First-principles data

Q: What does HSE06 hybrid DFT give for orthorhombic B2CoMo2 (space group Immm)?
A: The atomic volume is 10 Å³/atom.

Task: estimate the MACE-MPA-0 (machine-learned potential) result for monoclinic NOTi4 (space group P2/m).
Answer: atomic volume 12 Å³/atom

Task: estimate the DFT (PBEsol) result for trigonal AsGaIn2Sb2 (space group P3m1) ((0001) biaxial strain, ε = -1.5%).
Answer: atomic volume 30 Å³/atom

Task: estimate the HSEsol result for tetragonal AsCl4FFr2O (space group I4mm) (-2.4% strain applied along the [001] axis).
Answer: atomic volume 28 Å³/atom

Task: estimate the DFT (PBEsol) result for trigonal Au2CuPt3 (space group P-3m1) (-0.5% strain applied along the [1-100] axis).
Answer: atomic volume 15 Å³/atom

Task: estimate the DFT (PBEsol) result for tetragonal BiCa2OSbSr2 (space group I4mm) (+1% strain applied along the [001] axis).
Answer: atomic volume 28 Å³/atom

Task: estimate the DFT-LDA result for cubic F6TiY (space group Fm-3m).
Answer: atomic volume 17 Å³/atom

Q: What does EAM (force field) give for WMo2Al (space group P42/mmc)?
A: The atomic volume is 17 Å³/atom.

Task: estimate the r2SCAN meta-GGA result for hexagonal BaHMgP (space group P63mc).
Answer: atomic volume 23 Å³/atom

Task: estimate the vdW-DF3-opt1 result for monoclinic S2SeTeZn4 (space group Pm).
Answer: atomic volume 22 Å³/atom

Q: What does DFT (PBEsol) give for Ga5AsSb4 (space group R3m)?
A: The atomic volume is 27 Å³/atom.

Q: What does MACE-MPA-0 (machine-learned potential) give for RbLaAu2Br6 (space group R3)?
A: The atomic volume is 34 Å³/atom.

Q: What does MACE-MPA-0 (machine-learned potential) give for Mo2Rh (space group I4/mmm)?
A: The atomic volume is 15 Å³/atom.

Q: What does r2SCAN meta-GGA give for tetragonal Au4BP (space group P4/mmm)?
A: The atomic volume is 17 Å³/atom.

Task: estimate the r2SCAN0 result for tetragonal AlCuTe2 (space group I-42d) ((100) biaxial strain, ε = -1.5%).
Answer: atomic volume 27 Å³/atom

Task: estimate the DFT-LDA result for tetragonal CdMgS2 (space group P4/mmm).
Answer: atomic volume 18 Å³/atom

Task: estimate the HSE06 hybrid DFT result for tetragonal AlCuSe4Sn (space group I-4) ((001) biaxial strain, ε = +1%).
Answer: atomic volume 26 Å³/atom

Task: estimate the SG4 result for tetragonal BiO4Sb (space group I41/a).
Answer: atomic volume 13 Å³/atom
When BiO4Sb (C2/c) is measured, the volume is 12.86 Å³/atom (293 K, diffraction).

Q: What does EAM (force field) give for B2 MoW?
A: The atomic volume is 16 Å³/atom.

Q: What does SOGGA give for InB4N3P2 (space group Cm)?
A: The atomic volume is 10 Å³/atom.

Task: estimate the AM05 result for KRbZnSe2 (space group Ima2).
Answer: atomic volume 31 Å³/atom

Q: What does SevenNet-l3i5 (machine-learned potential) give for hexagonal Al2Ti (space group P6/mmm)?
A: The atomic volume is 16 Å³/atom.
In experiments on Al2Ti (Cmmm), the volume is 16.09 Å³/atom (diffraction).

Task: estimate the MACE-MPA-0 (machine-learned potential) result for orthorhombic GeHfO8Ti2 (space group Imm2).
Answer: atomic volume 11 Å³/atom

Q: What does BEEF-vdW give for monoclinic HfSe4Sn (space group C2/m)?
A: The atomic volume is 29 Å³/atom.